## CoZnO2 [P3m1, #156]
LDA+U results
remark: not the ground state
highest spin moment of any atom: 2.726 μ_B

## GeY2Sb2Te7 [P3m1, #156], +3% biaxial strain in (0001), no Poisson relaxation
rev-vdW-DF2 results
average nearest-neighbor distance: 3.046 Å
smallest first-neighbour distance of yttrium: 3.025 Å
maximum distance from Y to its first-shell neighbors: 3.199 Å

## GaAl2N3 [I-4m2, #119]
PET-OMat-S (machine-learned potential) results
volume: 11.0 Å3/atom

## HfZr2GeO8 [I-4, #82]
MACE-MPA-0 (machine-learned potential) results
volume: 11.3 Å3/atom

## AlB2-type niobium diboride, +1% [1-100] uniaxial strain
DFT (PBEsol) results
DOS within ~0.2 eV of E_F: 0.328 states/eV per atom
average v_F: 8.264 10⁵ m/s
ΔE vs. the undeformed cell: 1.588 meV/atom
stress along the uniaxial loading direction (positive for tension): 5.246 GPa

## Pt6GeSi2 [P-6, #174]
DFT (r2SCAN) results
heat of formation: -0.56 eV/atom

## SnGe2STe2 [Cm, #8], +2% [010] uniaxial strain
DFT (PBE) results
volume: 27.9 Å3/atom

## HfO2 [P42/nmc]
LAK results
calculated energy band gap: 5.44 eV
measured: HfO2 (phase not stated): band gap = 5.68 eV (approximate value)

## TiTaGe2Si2 [F222, #22], -2.25% [100] uniaxial strain
DFT (r2SCAN) results
lattice parameter a: 4.795 Å
cell length b: 8.532 Å
c: 8.713 Å
density: 8.016 g/cm^3
average nearest-neighbor distance: 2.567 Å
smallest first-neighbour distance of silicon: 2.546 Å

## Cd3Mg5 [Pmm2]
PET-MAD-S 1.6 (machine-learned potential) results
lowest zone-center optical phonon frequency (negative if imaginary): 48.87 cm-1

## zirconium titanate (ZrTiO4) [Pmmn, #59]
HSEsol results
calculated direct gap E_g,dir: 3.720 eV
measured: ZrTiO4 (alloy, Pbcn): band gap = 3.65 eV (diffuse reflectance at room temperature)

## gallium mononitride (GaN)
WC results
heat of formation: -0.77 eV/atom
measured: formation enthalpy = -37.7 kcal/mol, or -0.817 eV/atom (standard heat of formation extracted from N2 equilibrium pressure curve, equilibrium N2 pressure)